{"compound": "AgScO2", "space_group": "P6_3/mmc, #194", "system": "at a pressure of 12 GPa", "method": "r2SCAN meta-GGA", "calculated lowest direct band-gap energy E_dir [eV]": 3.169}
{"compound": "hexagonal Y2O2S", "space_group": "P-3m1, #164", "method": "DFT (PBEsol)", "remark": "without LO-TO splitting", "highest optical phonon frequency at Γ [1/cm]": 461}
{"compound": "wurtzite GaAs", "space_group": "P63mc", "system": "+4.5% shear strain between [0001] and [11-20]", "method": "HSE06 hybrid DFT", "remark": "without LO-TO splitting", "highest optical phonon frequency at Γ [1/cm]": 269, "measured": "GaAs (P63mc): highest zone-centre phonon = 267 cm⁻¹ (nanostructure, Raman scattering at room temperature)"}
{"compound": "ordered Zr2Se0.25S0.75", "space_group": "Imm2, #44", "method": "DFT (PBEsol)", "electronic density of states near the Fermi level (within about 0.4 eV) [states/eV per atom]": 0.607, "GH [GPa]": 61.80, "Hill-averaged Young's modulus [GPa]": 159.2, "largest normal-mode wavenumber at the simulation cell's Brillouin-zone center [1/cm]": 329.7, "excess enthalpy over a mechanical mixture of P63/mmc Zr2S and P63/mmc Zr2Se [meV atom⁻¹]": 6.742, "Poisson's ratio (Voigt–Reuss–Hill average)": 0.288}
{"compound": "Ni3In", "space_group": "P63/mmc", "system": "+4.5% biaxial strain in the (11-20) plane", "method": "DFT (PBEsol)", "remark": "without LO-TO splitting", "highest optical phonon frequency at Γ [1/cm]": 269}
{"compound": "SrO2", "space_group": "Cmcm, #63", "method": "PET-MAD-S 1.6 (machine-learned potential)", "remark": "doubtful: it relaxed to a cell whose proportions differ from the given one's by over 8%", "average volume per atom [Å3/atom]": 17, "measured": "SrO2 (I4/mmm): volume = 13.76 Å³/atom (diffraction)"}
{"compound": "Na2O", "space_group": "P4_2/mnm, #136", "method": "OFR2", "formation energy per atom [eV/atom]": -1.2, "measured": "Na2O (Fm-3m): formation enthalpy = -414.22 kJ/mol (298.15 K)"}
{"compound": "ordered Ga0.5Al0.5As0.5Sb0.5", "space_group": "R3m, #160", "system": "biaxially strained by -3% in the (0001) plane", "method": "N12-SX", "calculated lowest direct band-gap energy E_dir [eV]": 0.378}
{"compound": "Zn3MgCsSb3", "space_group": "Pmm2, #25", "system": "in the CsMgZn3As3 lattice", "method": "DFT (PBEsol)", "wavenumber of the lowest-lying optical phonon at the Brillouin zone centre (negative if imaginary) [1/cm]": -44.30}
{"compound": "Al4Ga3P3As4", "space_group": "R3m, #160", "method": "r2SCAN+rVV10", "remark": "doubtful", "average electron effective mass [m0]": 0.35}
{"compound": "HfMnBr6", "space_group": "R-3, #148", "system": "in the MnPtBr6 lattice", "method": "HSE06 hybrid DFT", "net magnetic moment μ [μ_B/atom]": 0.0}
{"compound": "L12 Pd3Cr", "system": "-1.5% [001] uniaxial strain", "method": "r2SCAN+rVV10", "electronic density of states near the Fermi level (within about 0.4 eV) [states/eV per atom]": 1.090, "maximum atom-resolved spin moment [μ_B]": 3.527, "strain energy [meV atom⁻¹]": 1.008, "tension-positive uniaxial stress [GPa]": -1.478}